[r²SCAN] ordered TiSi0.5Ge0.5 (C2/m, No. 12), (100) biaxial strain, ε = +1%: DOS within ~0.2 eV of EF = 0.512 states/eV per atom
[MACE-MPA-0 (machine-learned potential)] TlHBr2 (I4/mcm): E_f = -0.7 eV per atom
[rVV10] C14H4S12 (P-1, No. 2), uniaxial strain ε = +1% along [010]: V/N = 15 Å³/atom; vs experiment: unstrained C14H4S12 (P-1): volume = 15.67 Å³/atom (292 K, diffraction)
[GGA-PBEsol] K2Ga3 (I4/mmm, No. 139): V/N = 27 Å³/atom
[SCAN+rVV10] InGaAl5P7 (R3m, No. 160) (remark: doubtful: it includes the strain energy of another functional's geometry): E_f = -0.6 eV per atom
[r2SCANh] Ba2Bi2O5 (P2_1/c, No. 14), uniaxial strain ε = +0.75% along [010]: calculated energy band gap = 2.9 eV
[LDA] MnPt3Ni4 (P4/mmm), -1% biaxial strain in the (001) plane (remark: not the ground state): DOS within ~0.2 eV of EF = 1.509 states/eV per atom, spin polarisation near the Fermi level = -15.01 %, maximum local spin moment = 0.840 Bohr magnetons
[r²SCAN] Ta5VRhNi (P1, No. 1), 58% unlike-species pairs, P1 ordering: mass per unit volume = 14.46 g/cm^3, average nearest-neighbor distance = 2.584 Å, length of lattice vector a = 7.113 Å, b-axis length = 7.116 Å, unit cell dimension c = 8.737 Å
[DD-r2SCANH] ordered AlP0.5As0.5 (Pmn2_1, No. 31), uniaxial ε_[010] = +2.4%, ε⊥ = 0: calculated smallest direct gap = 2.594 eV
[MACE-MPA-0 (machine-learned potential)] BaCu2Si (Pmmn, No. 59): G_Hill = 25.10 GPa, modulus of elasticity (Hill average) = 64.74 GPa, Poisson's ratio (Hill) = 0.290, longitudinal sound speed in the polycrystalline material = 3.918 km s⁻¹, polycrystalline shear wave velocity = 2.132 km s⁻¹, Debye temperature (elastic) = 252.7 K
[RPA@r2SCAN] TeBiCl (P3m1, No. 156): E_f = -0.6 eV per atom; vs experiment: TeBiCl (P63mc): formation enthalpy = -165.2 kJ/mol, or -0.5709 eV/atom (298 K, from decomposition vapour pressure data)
[r²SCAN] Y4Sb3Te (Pmm2): E_f = -1.4 eV per atom
[r2SCAN+rVV10] ZrTeSe4 (C2/m, No. 12), (100) biaxial strain, ε = +3% (remark: doubtful): reciprocal of the direction-averaged inverse hole effective mass = 0.162 m_0
[r2SCAN+D3(BJ)] TaTi2Se6 (C2/m, No. 12): DOS within ~0.2 eV of EF = 0.399 states/eV per atom
[PBEsol+D3(BJ)] ordered InSb0.5As0.5 (P-4m2, No. 115): calculated energy band gap = 0.0 eV; vs experiment: InSb0.5As0.5 (alloy, zinc blende, F-43m): band gap = 0.11 eV (film, 5 K, magneto-infrared transmission)
[vdW-DF2] CS2 (P42/mnm): V/N = 28 Å³/atom
[GGA-PBEsol] KZn4P3 (R-3m, No. 166): G_Hill = 34.31 GPa, modulus of elasticity (Hill average) = 85.29 GPa, elastic constant C11 = 131.1 GPa, elastic constant C12 = 43.05 GPa, elastic constant C13 = 22.46 GPa
[HSE06+D3] Bi4As2Se3 (P-3m1, No. 164): calculated smallest direct gap = 0.748 eV
[HSE] GeSe2 (P3_121, No. 152): calculated energy band gap = 2.2 eV; vs experiment: GeSe2 (amorphous): optical gap = 2.2 eV (optical absorption)
[v2-sregTM] TiZr8 (P6/mmm, No. 191): DOS within ~0.2 eV of EF = 0.972 states/eV per atom
[PBEsol+DMFT] CrPd3 (I4/mmm, No. 139), P = 10 GPa: largest paramagnetic-state d-shell local moment at long times = 4.072 Bohr magnetons, largest instantaneous d-shell magnetic moment = 4.205 Bohr magnetons
[MVS] NaClF6 (R-3): calculated smallest direct gap = 3.542 eV
[GGA-PBEsol] Ta2IrO6 (P-3m1): E_f = -1.9 eV per atom
[mBEEF] CrRhNi2 (F222, No. 22), (001) biaxial strain, ε = +2.4%: magnetization M = 0.3 Bohr magnetons per atom
[PET-OMAD-S (machine-learned potential)] WPtNi2Al4 (R3m, No. 160), uniaxial strain ε = +1.5% along [11-20]: V/N = 13 Å³/atom
[GGA-PBEsol] ScPt5P (P4/mmm, No. 123): bulk modulus K = 234 GPa
[GFN1-xTB (tight binding)] NbW2Se6 (Cm, No. 8): DOS within ~0.2 eV of EF = 0.625 states/eV per atom
[GGA-PBEsol] Mo5Cu (C2/m, No. 12): minimum optical phonon frequency ω_min at the Γ point (imaginary modes negative) = -69.47 cm⁻¹
[MS1] Mg3Pt3Cu2 (Immm) (remark: doubtful: it includes the strain energy of another functional's geometry): E_f = -0.6 eV per atom
[PET-OMat-S (machine-learned potential)] Pt3Ni2CuAl6 (Cmmm): bulk modulus K = 162 GPa
[r²SCAN] Sr2PtNiO6 (R-3, No. 148), (11-20) biaxial strain, ε = -0.5%: E(ε) − E(0) = 0.485 meV atom⁻¹, mean biaxial stress (tension positive) = -1.171 GPa
[r²SCAN] Ga5N3P2 (R3m), +3% biaxial strain in the (0001) plane: length of lattice vector a = 3.553 Å, unit cell dimension c = 42.18 Å, mass per unit volume = 4.890 g/cm^3, average nearest-neighbor distance = 2.058 Å, shortest Ga nearest-neighbour distance = 1.943 Å, longest Ga bond length in the first coordination shell = 2.322 Å